Computed values

VWS3Se (P3m1), at p = 8 GPa by r²SCAN+D3(BJ) => a-axis lattice constant 3.137 angstrom, lattice parameter c 22.99 angstrom, ρ$_{calc}$ 6.947 g/cm³, average nearest-neighbor distance ⟨d$_{NN}$⟩ 2.371 angstrom, shortest S–neighbor distance in the first coordination shell 2.322 angstrom, distance from S to its farthest first-shell neighbor 2.379 angstrom
Ti$_3$Cu$_4$ (I4/mmm), -0.75% uniaxial strain along [110] by DFT (PBEsol) => a-axis lattice constant 3.085 angstrom, lattice parameter c 19.67 angstrom, ρ$_{calc}$ 7.059 g/cm³, average nearest-neighbor distance ⟨d$_{NN}$⟩ 2.547 angstrom, shortest Ti–neighbor distance in the first coordination shell 2.577 angstrom, distance from Ti to its farthest first-shell neighbor 3.113 angstrom [expt.: unstrained Ti3Cu4 (Ti3Cu4 type, I4/mmm): a = 3.126 Å]
C$_6$Cl$_2$N$_2$S$_4$ (P2$_1$/c), at 2 GPa by r²SCAN+D3(BJ) => a-axis lattice constant 3.622 angstrom, b 7.644 angstrom, lattice parameter c 15.32 angstrom, ρ$_{calc}$ 2.366 g/cm³, average nearest-neighbor distance ⟨d$_{NN}$⟩ 1.488 angstrom, shortest S–neighbor distance in the first coordination shell 1.626 angstrom [expt.: C6Cl2N2S4 (P21/c): a = 3.85, b = 7.958, c = 15.528 Å (293 K, X-ray diffraction, on the paper's own axes)]
BaMgZn$_2$ (R3m), +1% uniaxial strain along [0001] by DFT (r2SCAN) => a-axis lattice constant 4.495 angstrom, lattice parameter c 18.97 angstrom, ρ$_{calc}$ 4.387 g/cm³, average nearest-neighbor distance ⟨d$_{NN}$⟩ 2.877 angstrom, shortest Zn–neighbor distance in the first coordination shell 2.596 angstrom, distance from Zn to its farthest first-shell neighbor 2.793 angstrom